{"formula": "YZrIr₂Al", "sg": "I4̄m2, No. 119", "case": "+2.4% uniaxial strain along [001]", "xc": "LDA", "volume [Å³/atom]": 19}
{"formula": "HfVW₂", "sg": "F4̄3m, No. 216", "xc": "HSE06", "volume [Å³/atom]": 16}
{"formula": "Mg8SeTe7", "sg": "P3m1", "xc": "PET-OMat-S (machine-learned potential)", "volume [Å³/atom]": 34}
{"formula": "Zn₆S₅Te", "sg": "Cm, No. 8", "case": "+2% uniaxial strain along [010]", "xc": "r2SCAN", "volume [Å³/atom]": 21}
{"formula": "WCuAl", "sg": "Imma, No. 74", "xc": "PBEsol", "volume [Å³/atom]": 13}
{"formula": "MgCd₂S₃", "sg": "P3̄m1, No. 164", "xc": "PET-OMAD-S (machine-learned potential)", "volume [Å³/atom]": 19}
{"formula": "CoHgC₄N₄Se₃S", "sg": "P1, No. 1", "xc": "r2SCANh", "volume [Å³/atom]": 22}
{"formula": "Au₃Sn₂In", "sg": "P6̄m2, No. 187", "xc": "rev-vdW-DF2", "volume [Å³/atom]": 23}
{"formula": "V2W2CN3", "sg": "Pmm2", "xc": "r2SCAN+SOC", "volume [Å³/atom]": 10}
{"formula": "HfSn2Se6", "sg": "R-3", "case": "+1.2% uniaxial strain along [11-20]", "xc": "HSE06+D3(BJ)", "volume [Å³/atom]": 25}
{"formula": "scandium sesquisulfide", "sg": "R3̄c, No. 167", "xc": "GAM", "volume [Å³/atom]": 22}
{"formula": "ZnLi₃", "sg": "Pm3̄m, No. 221", "xc": "rMS-RPBEl", "volume [Å³/atom]": 17}
{"formula": "ZrMnCoGe", "sg": "F4̄3m, No. 216", "xc": "MACE-MPA-0 (machine-learned potential)", "volume [Å³/atom]": 14}
{"formula": "CoSnF₆", "sg": "R3̄, No. 148", "xc": "SevenNet-0 (machine-learned potential)", "volume [Å³/atom]": 15, "expt.": "volume 13.65 Å³/atom (diffraction)"}
{"formula": "Hg₃SbAs₂P₃", "sg": "Cm, No. 8", "xc": "rVV10", "volume [Å³/atom]": 27}
{"formula": "K2NiF4-type C2S", "case": "+2% biaxial strain in the (100) plane", "xc": "optB86b-vdW", "volume [Å³/atom]": 11, "expt.": "unstrained Ca2SiO4 (P21/c): volume 12.36 Å³/atom (diffraction)"}